| crystal | space group | system | observed | theory | calculated minimum direct band gap [eV] |
|---|---|---|---|---|---|
| Ti<sub>2</sub>CaPbO<sub>6</sub> | P4/mmm | - | - | DFT-PBEsol | 2.091 |
| SiO<sub>2</sub> | Ima2 | +2% [100] uniaxial strain | unstrained SiO2 (P42/mnm): optical gap = 8.75 eV (single crystal, 290 K, optical absorption threshold) | HSE06@PBE | 7.718 |
| AlInN<sub>2</sub> | Pmc2<sub>1</sub> | - | Al0.5In0.5N (alloy, wurtzite, P63mc): optical gap = 2.56 eV (film, sputtered on sapphire, degenerate n-type 10^20-10^21 cm-3, Burstein-Moss shifted) | HSE06@PBE | 2.310 |
| cubic TaBiBa<sub>2</sub>O<sub>6</sub> | Fm-3m | under uniaxial strain of +2% in the [001] direction, other dimensions fixed | TaBiBa2O6 (R-3): band gap = 3.2 eV (film, 40 nm, optical absorption) | HSE06@PBE | 3.854 |
| h-BN | P63/mmc | +3% biaxial strain in the (0001) plane | BN (hexagonal (layered), P63/mmc): smallest direct gap = 6.42 eV (film, 300 K, photocurrent excitation spectroscopy) | GW (G₀W₀@PBEsol) | 4.804 |
| Hf<sub>2</sub>LaNaO<sub>6</sub> | P4/mmm | - | - | PBE0@PBE | 6.297 |
| GeSi2N4 | Pm | +1.6% biaxial strain in the (001) plane | - | GFN1-xTB (tight binding) | 3.878 |
| Al<sub>3</sub>In<sub>2</sub>P<sub>2</sub>As<sub>3</sub> | R3m | - | - | DFT-HSE06 | 1.767 |